PBEsol gives InSbF6 in #12 (remark: without LO-TO splitting) a highest Γ-point phonon frequency of 537 1/cm.

LDA+U+SOC predicts that PbTe (lead telluride) in #136 (in the unit cell of HgTe) (remark: without LO-TO splitting) has a highest Γ-point phonon frequency of 192 1/cm. Measurements on unstrained PbTe (Fm-3m) find a highest zone-centre phonon of 31.69 cm⁻¹ (300 K, zone-centre TO phonon).

PET-OMat-S (machine-learned potential) gives Ir2VNb in #123 (remark: without LO-TO splitting) a highest Γ-point phonon frequency of 287 1/cm.

PBEsol gives InAuMg2 in #225 (remark: without LO-TO splitting) a highest Γ-point phonon frequency of 217 1/cm.

r2SCAN predicts that InCaN in #129 (remark: without LO-TO splitting) has a highest Γ-point phonon frequency of 644 1/cm.

PBEsol gives Pt2Mn3 in #123 (remark: not the ground state; doubtful; without LO-TO splitting) a highest Γ-point phonon frequency of 263 1/cm.

r2SCAN gives SrGa2O4 in C2 (remark: without LO-TO splitting) a highest Γ-point phonon frequency of 782 1/cm.

LDA predicts that CuIr in #166 (remark: without LO-TO splitting) has a highest Γ-point phonon frequency of 277 1/cm.